LiV4O8 [No. 9] by r²SCAN+U → net magnetic moment 0.38 μB/atom
KNi2F6 [Fm-3m] by r²SCAN+U → largest atomic moment 1.48 μB, magnetisation 0.30 T, size of the spin polarisation at Fermi level 100 %, lead of parallel spins over the best other order 42 meV per magnetic atom
WMoI2Br4 [No. 12] by r²SCAN+U → formation energy -0.62 eV/atom
LiYbAlF6 [P-31c] by PBE0 → formation energy -3.69 eV/atom
RbBa4Sb3O [No. 140] by r²SCAN+rVV10 → formation energy -1.57 eV/atom
TlOs2VO8 [C2] by r²SCAN → calculated least direct gap 0.10 eV
Ga3SeS2 [No. 12] by r²SCAN → formation energy -0.63 eV/atom
K2BaMo2O8 [No. 166] by r²SCAN+rVV10 → shear modulus 19 GPa, Young's modulus 49 GPa
Ba2HfGeO6 [No. 225] by PBE → formation energy -2.74 eV/atom
KTaTe3 [Cmc21] by r²SCAN+rVV10 → density 6.05 g/cm³, energy above competing phases 21 meV/atom, cohesive energy 4.01 eV/atom, states at Fermi level 0.20 per eV per atom
Rb2AgCoCl6 [No. 12] by r²SCAN+U+rVV10 (remark: the magnetic order is undecided) → largest atomic moment 2.66 μB, magnetisation 0.00 T
RbInH [No. 166] by HSE06 → density 3.86 g/cm³, energy above competing phases -9 meV/atom
NiTiS3 [No. 148] by r²SCAN → formation energy -1.06 eV/atom
K2TiS3 [C2/m] by r²SCAN → mass that the first step gives off as S 14.4 %
hexagonal Laves phase MgCo2 by r²SCAN → largest atomic moment 1.87 μB, magnetisation 0.94 T, size of the spin polarisation at Fermi level 61 %, lead of parallel spins over the best other order 67 meV per magnetic atom
La3Pt3As2P [No. 164] by r²SCAN → volume 22.1 Å³/atom
Rb2NaInF6 [No. 225] by r²SCAN → volume 16.2 Å³/atom
ScHfFe3Ga [P-3m1] by r²SCAN → net magnetic moment 0.00 μB/atom
CuHgSeI [No. 33] by HSE06+D3 → calculated band gap 1.64 eV
CaHI [P4/nmm] by a fit to the RPA's screening (on r²SCAN's bands) → inverse range of the screening 1.23 Å⁻¹
BaAgSeF [No. 129] by r²SCAN+rVV10 → formation energy -2.30 eV/atom
Ti2MoIn [Fm-3m] by r²SCAN → bulk modulus 151 GPa
Rb3Mn2Pd2F12 [No. 8] by r²SCAN+U → density 4.55 g/cm³, energy above competing phases 45 meV/atom
Ca2EuSiO5 [No. 99] by r²SCAN → bulk modulus 147 GPa
RbMgCoF6 [No. 74] by r²SCAN → formation energy -2.96 eV/atom
In2SbAs [P-4m2] by HSE06 → calculated least direct gap 0.14 eV; vs measured: InAs0.50Sb0.50 (alloy, zinc blende, F-43m): band gap 0.11 eV (film, 5 K, magneto-infrared transmission)
nickel sesquioxide [No. 167] by r²SCAN+U → largest atomic moment 1.17 μB, magnetisation 0.51 T, size of the spin polarisation at Fermi level 100 %
NaPtZn2 [No. 225] by r²SCAN → formation energy -0.32 eV/atom
Dion–Jacobson rubidium calcium tantalate by r²SCAN → shear modulus 35.6 GPa, Young's modulus 96 GPa
calcium orthovanadate [No. 166] by HSE06 → calculated least direct gap 5.28 eV; vs measured: Ca3V2O8 (R3c): optical gap 3.5 eV (fundamental absorption boundary, optical absorption)
ZnFeSn2O6 [P1] by r²SCAN+U (remark: the magnetic order is undecided) → largest atomic moment 3.41 μB, magnetisation 0.00 T, lead of parallel spins over the best other order -1 meV per magnetic atom
AgTe3 [No. 229] by rev-vdW-DF2 → density 7.16 g/cm³, energy above competing phases 11 meV/atom, states at Fermi level 0.64 per eV per atom